HfTa2N in #129
functional: DFT (LDA)
modulus of rigidity (G): 85 GPa
Young's modulus E: 228 GPa

BaMgSn2 in Pnma, (010) surface
functional: DFT-r2SCAN
remark: perhaps lowered by a distortion
surface energy: 0.49 J/m2

K2Hg2NiBr8 in #12, (11-1) surface plane
functional: r2SCAN+rVV10
remark: edges about 0.5 eV higher on a face of like energy
χ (semilocal DFT): 4.50 eV
depth of the valence band maximum below the vacuum level in semilocal DFT: 5.32 eV

InAsTe3 in #8, (110) surface plane
functional: DFT-r2SCAN
remark: perhaps lowered by a distortion
surface energy: 0.15 J/m2

LiCa2FeN2 in #136, (101) surface plane
functional: DFT-r2SCAN
VBM depth below vacuum: 2.65 eV

Mg3Zn12SnTe16 in I-4m2, (114) surface
functional: DFT-r2SCAN
surface energy: 0.26 J/m2

Sr2InNbO6 in #87, (110) surface plane
functional: DFT-r2SCAN
surface energy: 1.20 J/m2

Ti3SiN in #123
functional: DFT-r2SCAN
cell volume per atom: 13.4 Å3/atom

CsCuO in #139
functional: derived from HSE06, and from the study of self-trapping (r2SCAN+rVV10, with the carrier's self-interaction removed), with any spin-orbit correction
computed E_g (incl. any SOC shift) − STH level depth: 1.84 eV

ZnTi2V2N3 in P63/mmc
functional: DFT-r2SCAN
maximum local magnetic moment: 0.88 Bohr magnetons
magnetization: 0.00 T
abs(P(E_F)): 0.00 %
energy by which FM order is favored over the best competing order: -32.7 meV per magnetic atom

BiGaTe2 in #160
functional: r2SCAN+rVV10
cell volume per atom: 32.7 Å3/atom

Hf2Pd3Cu in #99
functional: DFT-r2SCAN
ΔH_f: -0.70 eV atom⁻¹

Nb3Ni2Si in #227, (111) surface plane
functional: learned potential, on a structure that it relaxed and DFT didn't
adsorption energy of OH predicted by a machine-learned interatomic potential on its own optimized structure, with no DFT optimization: -2.18 eV

paratellurite (tellurium(IV) oxide), wavelength: 589
functional: HSE06 with independent particles
HSE06 absorption coefficient at 589 nm: 0 per μm
ε_∞ (HSE06-IPA): 4.59
Abbe number from the HSE06 band structure: 21.2
observed: electronic permittivity = 5.38 (alpha, tetragonal paratellurite, single crystal, along c, 300 K, FT-IR reflectance)

ScNbNi2Sn2 in #122
functional: DFT-HSE06
computed E_g^dir: 0.76 eV

BaTm2S4 in #62
functional: DFT-r2SCAN
ΔH_f: -2.49 eV atom⁻¹